Simulation summary

KP3 in I4/mcm, #140 by DFT-PBEsol → cell volume per atom 29 Å3/atom
β-Al2TiO5, uniaxially strained by -2.4% along [010] by DFT-r2SCAN → lowest ω_opt(Γ) (< 0 if imaginary) 178.1 1/cm, mean high-frequency relative permittivity 3.849, n∞ (orientational average) 1.962; vs experiment: unstrained Al2TiO5 (orthorhombic, Cmcm): refractive index = 2.04 (at 589 nm, greatest principal value)
Na2ThSb2 in P-3m1 by DFT-r2SCAN → crystal density 5.455 g/cc, nearest-neighbor distance averaged over all atoms 3.106 Å, unit-cell edge length a 4.778 Å, c 8.029 Å, mean distance between the antimony site and the 7 closest atoms 3.175 Å
MgGa2 in R32 by DFT-r2SCAN → cell volume per atom 18 Å3/atom; vs experiment: MgGa2 (P63/mmc): volume = 19.01 Å³/atom (diffraction)
Eu4Sb2O in I4/mmm, #139 by DFT-r2SCAN → ΔHf -1.8 eV/atom
Ba2BO3Br in P321, #150 by DFT-PBEsol → me* 0.50 m_e
Hg2SiTe4 in I-42m, #121 by DFT-r2SCAN → lowest ω_opt(Γ) (< 0 if imaginary) 32.14 1/cm, average lattice thermal conductivity of the isotopically pure crystal at 300 K 0.968 W m-1 K-1
WRuNi2 in I4/mmm, #139 by DFT (LDA) → ΔHf 0.0 eV/atom
SrHfSe3 in P-1 by DFT-r2SCAN → ΔHf -1.8 eV/atom
FeGa2Si in P63/mmc, -2.4% biaxial strain in the (0001) plane by HISS → cell volume per atom 12 Å3/atom
V2TaSn in Cmcm, #63, lattice parameters set to Ti2TaSn values by DFT-PBEsol → lowest ω_opt(Γ) (< 0 if imaginary) 67.11 1/cm
BiAlO2S in P4mm by HSE06+BSE → n_BSE(589 nm) 2.827